First-principles data

PBE predicts that K substituting for Cs (10-fold site) in Cs2P3 [Fmmm] (1 in 12) (remark: doubtful: it includes the strain energy of another functional's geometry) has a substitution energy of 0.2 eV.
PBE0 gives NaLiTa<sub>2</sub>O<sub>6</sub> [Cmmm, No. 65] (remark: doubtful: it includes the strain energy of another functional's geometry) an energy of mixing from NaTaO3 and LiTaO3 in the P4/mbm structure of 4.770 meV/atom.
HSE06@PBE gives a free-standing 2D crystal of 4H-SnS<sub>2</sub> [P6<sub>3</sub>mc, No. 186] (layer count 1) a calculated band gap of 2.4 eV. In the lab, bulk SnS2 (4-layer polytype, P63mc) shows a band gap of 2.22 eV (optical absorption).
PBE+D3(BJ) predicts that skippenite (Bi2Se2Te) [R-3m] has a calculated smallest direct gap of 0.540 eV. In the lab, Bi2Se2Te (alloy, R-3m) shows a band gap of 0.25 eV (ARPES at 10-80 K).
PBEsol predicts that a rocksalt PbSe(001) slab (film thickness 18.3 Å) has a surface energy of 0.2 J/m2.
PBEsol predicts that a PtPdNi<sub>2</sub>Si<sub>2</sub>(11-20) slab [P3m1, No. 156] (film thickness 3.9 Å) has a work function of 4.6 eV.
PBEsol predicts that Tl<sub>2</sub>VCS [P-6m2, No. 187] has a volume of 19 Å³/atom.
HSE06 gives a free-standing 2D crystal of GeSb<sub>2</sub>Se<sub>4</sub> [R3m, No. 160] (layer count 1) (remark: doubtful) an electron affinity of 5.5 eV.
EAM (force field) gives the (010) surface of CoAgCu3 [Imm2] (3.7 Å film) a surface energy of 1.6 J/m2.
PBE predicts that the (001) surface plane of galena (PbS) (film thickness 11.8 Å) has an electron affinity of 3.2 eV. Experiment gives PbS (Fm-3m) an electron affinity of 4.6 eV (300 K).
PBEsol gives an orthorhombic PdSi(100) slab (film thickness 5.5 Å) a mean distance to the nearest neighbour of 2.392 Å, a distance between the film's outermost nuclei of 4.420 Å and a shortest distance between two atoms of 2.389 Å.
PBE predicts that SrCaTiRuO6 [Pmmm] has a calculated band gap of 0.0 eV.
PET-OMat-S (machine-learned potential) gives AlGa<sub>3</sub>Sb<sub>2</sub>As<sub>2</sub> [Fmm2, No. 42] a longitudinal speed of sound in a polycrystal of 4.455 km/s, a transverse speed of sound in a polycrystal of 2.611 km/s and an elastic Debye temperature of 287.9 K.
PBE predicts that a neutral Cu vacancy in Cu2O [Pn-3m] (24-atom cell) has a mean outward shift of the defect site's first shell of neighbours of -0.113 Å and a largest shift of a host atom of 0.113 Å.
MACE-MPA-0 (machine-learned potential) gives the point defect Ag<sub>Zn</sub> in ordered Mg<sub>0.75</sub>Zn<sub>0.25</sub>S [Pm-3m, No. 221] (sublattice concentration 1/4) a substitution energy of 1.1 eV.
PET-MAD-S 1.6 (machine-learned potential) predicts that Ta<sub>3</sub>Zr<sub>3</sub>Sn<sub>2</sub> [Pmm2, No. 25] has an energy of formation of -0.2 eV/atom.